Task: estimate the PBEsol result for SnZnS2 (space group R-3m).
Answer: volume 19.6 Å3/atom

Q: What does rVV10 give for LaAt3 (space group Cmcm)?
A: The calculated bandgap energy is 1.36 eV.

Task: estimate the PBEsol result for SiO2 (space group Ibam) (-3.6% uniaxial strain along [100]).
Answer: calculated lowest direct bandgap 5.808 eV
When unstrained SiO2 (P42/mnm) is measured, the optical gap is 8.75 eV (single crystal, 290 K, optical absorption threshold).

Q: What does HSE06+D3(BJ) give for VSnS3Te (space group P3m1)?
A: The net magnetization is 0.20 μB per atom.

Q: What does HSE06 give for Y2ScInN4 (space group P4/mmm) (-1.5% biaxial strain in the (001) plane, other dimensions held)?
A: The calculated lowest direct bandgap is 1.157 eV, the strain energy is 9.039 meV atom⁻¹ and the average in-plane stress (tensile positive) is -7.244 GPa.

Task: estimate the SG4 result for AlGa2PAs2 (space group I-4m2) (+3% uniaxial strain along [100], other dimensions held).
Answer: calculated lowest direct bandgap 0.946 eV

Task: estimate the PBEsol result for Sc3In3Al2N8 (space group P2/m) (-2% uniaxial strain along [010]).
Answer: lowest q = 0 optical phonon frequency ν_opt (minus sign if imaginary) 109.5 cm⁻¹, one-third of the trace of the high-frequency dielectric tensor 8.432 and static refractive index n(0) averaged over directions 2.904

Q: What does PBEsol give for MgZrIrTl (space group F-43m)?
A: The calculated lowest direct bandgap is 1.066 eV.

Q: What does SOGGA give for CaLaAuIn (space group F-43m)?
A: The elastic stiffness constant C44 is 30.91 GPa, the Voigt-Reuss-Hill Poisson ratio ν_VRH is 0.343, the longitudinal wave speed cL in a polycrystal is 3.306 km/s, the S-wave velocity of the polycrystalline material is 1.615 km/s and the ΘD (elastic) is 181.9 K.

Task: estimate the r2SCAN result for GaAlN2 (space group Pmn2_1) (-3% biaxial strain in the (001) plane).
Answer: volume 10.4 Å3/atom

Task: estimate the r2SCAN result for Na2LiO3 (space group Cm).
Answer: volume 12.5 Å3/atom

Q: What does r2SCAN+SOC give for FrAu3S2 (space group P-3m1)?
A: The me* is 0.36 m₀.